Ge3C in Imm2 | PET-OMat-S (machine-learned potential) | formation enthalpy 0.6 eV atom⁻¹
Li4Ba2SrCaBi4 in C2/m | DFT-LDA (remark: doubtful: it includes the strain energy of another functional's geometry) | formation enthalpy -0.9 eV atom⁻¹
arsenic triselenide in C2/m | rev-vdW-DF2 | formation enthalpy -0.1 eV atom⁻¹; vs experimental value: As2Se3 (P21/c): formation enthalpy -86.11 kJ/mol, or -0.1785 eV/atom (powder, 298.15 K, fluorine combustion calorimetry)
CaCuBi in Pnma | PBEsol+D3(BJ) (remark: doubtful: it includes the strain energy of another functional's geometry) | formation enthalpy -0.5 eV atom⁻¹